{"formula": "monoclinic Ga3AlB2N6", "sg": "Cm", "xc": "PET-OMAD-S (machine-learned potential)", "formation energy [eV per atom]": -0.7}
{"formula": "PtPdSi", "sg": "F-43m", "case": "on the lattice of PtNiSi", "xc": "r2SCAN meta-GGA", "lowest optical phonon at the zone centre (negative if imaginary) [cm⁻¹]": 223.9}
{"formula": "Ca2SbPO6", "sg": "Fm-3m", "case": "at 4 GPa", "xc": "DFT (PBE)", "calculated smallest direct gap [eV]": 3.158}
{"formula": "rhombohedral LaSc2RuO6", "sg": "R3", "xc": "DFT (PBEsol)", "shear modulus (Hill average) [GPa]": 42.18, "Young's modulus (Hill average) [GPa]": 116.3, "elastic constant C11 [GPa]": 227.8, "elastic constant C12 [GPa]": 151.5, "elastic constant C13 [GPa]": 121.7, "elastic constant C33 [GPa]": 199.7}
{"formula": "orthorhombic TiW", "sg": "Cmmm", "xc": "DFT (PBE)", "density of states within about 0.2 eV of the Fermi level [states/eV per atom]": 1.400, "mean Fermi velocity [10⁵ m/s]": 4.047}
{"formula": "GeBi4Te7", "sg": "P-3m1", "xc": "rVV10", "volume [Å³ per atom]": 35}
{"formula": "Zr2V3Mn", "sg": "R-3m", "xc": "WC", "formation energy [eV per atom]": -0.1}
{"formula": "MgZnO2", "sg": "R-3m", "xc": "MACE-MPA-0 (machine-learned potential)", "remark": "without LO-TO splitting", "highest zone-center phonon frequency [cm⁻¹]": 512}
{"formula": "monoclinic Sn4SSeTe2", "sg": "P2/m", "xc": "DFT (PBE)", "density [g/cm³]": 5.919, "mean distance to the nearest neighbour [Å]": 3.035, "lattice constant a [Å]": 7.554, "lattice constant b [Å]": 4.374, "lattice constant c [Å]": 7.577, "β of the conventional cell [°]": 109.5}
{"formula": "trigonal ZrSi4C3Ge2", "sg": "P3m1", "xc": "GFN1-xTB (tight binding)", "density of states within about 0.2 eV of the Fermi level [states/eV per atom]": 0.508}
{"formula": "Mg2Si", "sg": "Fm-3m", "xc": "MACE-MPA-0 (machine-learned potential)", "shear modulus (Hill average) [GPa]": 32.66, "Young's modulus (Hill average) [GPa]": 80.37, "elastic constant C11 [GPa]": 98.82, "elastic constant C12 [GPa]": 25.11, "elastic constant C44 [GPa]": 30.13, "Poisson's ratio (Hill average)": 0.230, "lab value": "shear modulus 47.6 GPa (Voigt average from measured stiffnesses), Young's modulus 120 GPa (antifluorite), C11 121 GPa (single crystal, 298 K, adiabatic), C12 22 GPa, C44 46.4 GPa (300 K), Poisson's ratio 0.18"}
{"formula": "AuIn2", "sg": "I4/mmm", "case": "on the lattice of CuIn2", "xc": "DFT (PBE)", "density of states within about 0.2 eV of the Fermi level [states/eV per atom]": 0.381, "mean Fermi velocity [10⁵ m/s]": 12.04}
{"formula": "orthorhombic AuAsSn2O6", "sg": "Pmm2", "xc": "MACE-MPA-0 (machine-learned potential)", "remark": "without LO-TO splitting", "highest zone-center phonon frequency [cm⁻¹]": 700}
{"formula": "orthorhombic Pb3HfTi2O9", "sg": "Pmm2", "xc": "SevenNet-l3i5 (machine-learned potential)", "volume [Å³ per atom]": 14}
{"formula": "orthorhombic ZrSnSe4", "sg": "Imma", "xc": "DFT (PBE)", "longest distance from Se to its first shell of neighbours [Å]": 2.827}
{"formula": "2H-WS2", "sg": "P6_3/mmc", "xc": "GFN1-xTB (tight binding)", "remark": "doubtful: it relaxed to a cell whose proportions differ from the given one's by over 8%", "bulk modulus [GPa]": 63, "lab value": "bulk modulus 61 GPa"}